First-principles data

Crystal; Space group; observed; Method; Remark; Result
SrNiOTe; Cmcm; -; GGA-PBE; doubtful; DOS within ~0.2 eV of E_F 0.428 states/eV per atom
w-boron nitride; -; BN (hexagonal, AA' stacking, P63/mmc): highest zone-centre phonon = 1367 cm⁻¹ (infrared spectroscopy); GGA-PBE; without LO-TO splitting; highest-frequency Γ mode without LO–TO splitting 1114 cm^-1